{"formula": "AgSr6Li16Si6", "sg": "Fm-3m", "xc": "r2SCAN", "volume [Å³/atom]": 21}
{"formula": "Y3Ca2Ge3", "sg": "P63/mcm", "xc": "r2SCAN", "volume [Å³/atom]": 26}
{"formula": "Ir2Th", "sg": "I-42d", "measured": "Ir2Th (Fd-3m): volume 18.60 Å³/atom (diffraction)", "xc": "r2SCAN", "volume [Å³/atom]": 19}
{"formula": "LiSi5S", "sg": "P-3m1", "xc": "r2SCAN+rVV10", "volume [Å³/atom]": 19}
{"formula": "CaC6", "sg": "R-3m", "xc": "r2SCAN", "volume [Å³/atom]": 10}
{"formula": "FeMgCaH6", "sg": "F-43m", "xc": "PBE", "volume [Å³/atom]": 8}
{"formula": "SnInLiSe4", "sg": "I-4", "xc": "r2SCAN+rVV10", "volume [Å³/atom]": 28}
{"formula": "Ti2Nd2O5Se2", "sg": "C2/m", "xc": "r2SCAN", "volume [Å³/atom]": 20}